{"formula": "C5H9NO3S", "sg": "P1", "xc": "r2SCAN+D3(BJ)", "remark": "without LO-TO splitting", "highest phonon wavenumber at q = 0 (without LO–TO splitting) [cm-1]": 3502, "measured": "highest zone-centre phonon 3390 cm⁻¹ (FTIR)"}
{"formula": "monoclinic tantalum tungsten nitride Ta5W3N6", "sg": "C2/m", "xc": "DFT-HSE06", "density of electronic states g(E) within roughly 0.4 eV on either side of the Fermi level [states/eV per atom]": 0.306}
{"formula": "tetragonal strontium hafnium nickel oxide Sr2HfNiO6", "sg": "P4/mmm", "case": "-1.5% biaxial strain in the (110) plane", "xc": "DFT (LDA)", "net magnetization [μ_B/atom]": 0.02}
{"formula": "cubic Yb-Pt compound YbPt2", "sg": "Fd-3m", "xc": "DFT-r2SCAN", "remark": "doubtful: two programs disagree under PBEsol", "density of electronic states g(E) within roughly 0.2 eV on either side of the Fermi level [states/eV per atom]": 0.708}
{"formula": "triclinic Ge6H16O4P2", "sg": "P-1", "xc": "rVV10", "calculated minimum direct energy gap [eV]": 3.037}
{"formula": "Nb2In", "sg": "I4/mmm", "xc": "DFT-r2SCAN", "atomic volume [Å³ per atom]": 19.4}
{"formula": "orthorhombic Mo-Ni-Pt compound Mo2NiPt", "sg": "Pmm2", "case": "at 2 GPa", "xc": "DFT-PBEsol", "density of electronic states g(E) within roughly 0.2 eV on either side of the Fermi level [states/eV per atom]": 0.795, "average vF [10⁵ m/s]": 3.363}
{"formula": "PNO2F6", "sg": "C2/m", "case": "-1% biaxial strain in the (001) plane", "xc": "BLYP+D3(BJ)", "atomic volume [Å³ per atom]": 11.0}
{"formula": "Fr2AgCl6", "sg": "Fm-3m", "xc": "DFT-r2SCAN", "density of electronic states g(E) within roughly 0.2 eV on either side of the Fermi level [states/eV per atom]": 0.632}
{"formula": "cubic lead aluminum bismuth oxide Pb2AlBiO6", "sg": "Fm-3m", "case": "on the lattice of Ba2AlBiO6", "xc": "DFT-HSE06", "calculated minimum direct energy gap [eV]": 1.352}
{"formula": "MnRuRhGa", "sg": "R3m", "case": "at 6 GPa", "xc": "DFT-PBEsol", "atomic volume [Å³ per atom]": 12.8}
{"formula": "orthorhombic Ca2CdPBi", "sg": "Cmc2_1", "xc": "MACE-MPA-0 (machine-learned potential)", "formation energy per atom [eV atom⁻¹]": -0.77}
{"formula": "hexagonal Mg-Au-Ga compound MgAu2Ga", "sg": "P6_3/mmc", "xc": "LDA (VWN)", "density of electronic states g(E) within roughly 0.2 eV on either side of the Fermi level [states/eV per atom]": 0.223}
{"formula": "orthorhombic Co-Pd-Pt compound Co2Pd2Pt3", "sg": "Imm2", "xc": "PET-OMat-S (machine-learned potential)", "frequency of the lowest Γ-point optical mode (negative values denote imaginary frequencies) [cm-1]": 47.52}
{"formula": "monoclinic zinc rhodium selenide ZnRh2Se4", "sg": "C2/m", "xc": "DFT-r2SCAN", "average distance from the Zn site to its 8 nearest neighbors [angstrom]": 2.685}
{"formula": "Cs2Cu2Cd2Se3S", "sg": "Cm", "case": "+0.75% uniaxial strain along [100]", "xc": "vdW-DF-C09", "calculated minimum direct energy gap [eV]": 1.879}